Computed values

| formula | symmetry | system | method | result | measured |
|---|---|---|---|---|---|
| strontium zinc aluminum silicide (SrZn2AlSi) | Imm2 | - | DFT (r2SCAN) | resistivity at 300 K 15 μΩ cm | - |
| BeHg4Se5 | I-4 | - | DFT (r2SCAN) | volume 26 Å³/atom | - |
| 21R-carborundum | R3m | +2.4% axial strain in the [1-100] direction | DFT (r2SCAN) | static dielectric constant 10 | unstrained SiC (4H, P63mc): static permittivity 9.66 (300 K) |
| Cd2HgSTe2 | Imm2 | - | Stillinger-Weber (force field) | shear modulus (Hill average) 21.04 GPa; Young's modulus (Hill average) 55.09 GPa; Poisson's ratio (Hill average) 0.309; longitudinal speed of sound in a polycrystal 3.442 km/s; transverse speed of sound in a polycrystal 1.810 km/s; elastic Debye temperature 192.4 K | - |
| Zr2VSe3Te3 | P3m1 | - | rVV10 | lowest optical phonon at the zone centre (negative if imaginary) 21.41 cm⁻¹ | - |
| intermetallic IrRh7 | Fm-3m | - | PET-MAD-S 1.6 (machine-learned potential) | formation energy 0.0 eV/atom | - |
| In5AlP4As2 | P3m1 | +0.8% biaxial strain in the (0001) plane | DD-RSH-CAM | calculated band gap 1.2 eV | - |
| strontium zincate | R-3m | - | DFT (PBEsol) | calculated smallest direct gap 2.510 eV | SrZnO2 (Pnma): band gap 3.95 eV (nanostructure, optical absorption edge) |